Computed values

We ran DFT (r2SCAN) on the (101̄5) face of Cd₃CoCr₈S₁₆ (P6₃mc) (remark: may be polar) and found that its surface energy is 0.91 J/m².
When AuS₅SbTa (P1̄) is calculated with r2SCAN+rVV10, the density is 5.85 g/cm³ and the states at Fermi level is 0.11 per eV per atom.
When the (101̄1) face of As₂BaGe₆In₂ (P3̄m1) is calculated with DFT (r2SCAN), the work function is 4.31 eV.
When La₂O₇W (P2₁) is calculated with r2SCAN+rVV10, the volume is 12.8 Å³ per atom.
We ran DFT (r2SCAN) on Ni₃Rh₅ (P6̄m2) and found that its energy of formation is 0.06 eV per atom.
We ran r2SCAN+rVV10 on vasilite (Pd₁₆S₇) (spin polarization neglected) and found that its energy of formation is -0.32 eV per atom. Experimentally, Pd16S7 (I-43m) has a formation enthalpy of -579 kJ/mol (give or take 0.016, at 298 K, by high-temperature mixing calorimetry).
When the (001) face of Al₃Co₂FeMn (I4mm) is calculated with DFT (r2SCAN), the surface energy is 1.89 J/m².
We ran r2SCAN+rVV10 on BiIn₃Te₆ (P2₁/m) and found that its computed least direct gap is 0.46 eV.
We ran r2SCAN+rVV10 on GeIrMn (P6₃/mmc) and found that its largest atomic moment is 3.80 μB, its magnetisation is 0.00 T, its size of the spin polarisation at Fermi level is 0.00 % and its lead of parallel spins over the best other order is -12 meV per magnetic atom.
When CuO₃V (R3̄c) is calculated with DFT (r2SCAN), the largest atomic moment is 0.51 μB, the magnetisation is 0.00 T and the size of the spin polarisation at Fermi level is 100 %.
When the (100) face of Ba₄O₁₂TaTi₃ (P4/mmm) is calculated with DFT (r2SCAN), the surface energy is 1.16 J/m².
We ran r2SCAN+U on MnO₃Sc (Cc) and found that its largest atomic moment is 3.36 μB, its magnetisation is 0.85 T and its lead of parallel spins over the best other order is 8.2 meV per magnetic atom. In experiments on MnO3Sc (hexagonal YMnO3 type, P63cm), the ordered moment is 4 μB (for Mn, approximate, neutron diffraction).
When Be₇Co₂Ga₃Pt₈ (Pmmm) is calculated with PBEsol, at 300 K with vibrations, the volume at 300 K with vibrations by PBEsol is 11.91 Å³ per atom.
When Ba2CuCoN2 (P21/c) is calculated with DFT (r2SCAN) (remark: the magnetic order is undecided), the largest atomic moment is 1.50 μB and the magnetisation is 0.00 T.
We ran DFT (r2SCAN) on the (113̄) face of Cl₆K₂NaSb (P2₁/c) and found that its surface energy is 0.22 J/m².
We ran DFT (r2SCAN) on TaGa2Ge2 (Cmcm) and found that its net moment is 0.00 μB per atom.